Crystal & Symmetry & Method & Remark & E$_{form}$ [eV atom⁻¹] & experiment \\
\hline
In2TeSe & R3m & LDA & doubtful: it includes the strain energy of another functional's geometry & -0.35 & - \\
Hf$_{6}$CoNi$_{3}$Si$_{6}$ & Cm, no. 8 & GGA-PBEsol & - & -0.94 & - \\
Y$_{3}$Sc$_{2}$Ga$_{3}$N$_{8}$ & Cm, no. 8 & PET-OMat-S (machine-learned potential) & - & -1.15 & - \\
RuO$_{2}$ & I4$_{1}$/amd, no. 141 & WC & doubtful: it includes the strain energy of another functional's geometry & -0.90 & RuO2 (P42/mnm): formation enthalpy = -305.1 kJ/mol (298 K, Kubaschewski thermochemical tables) \\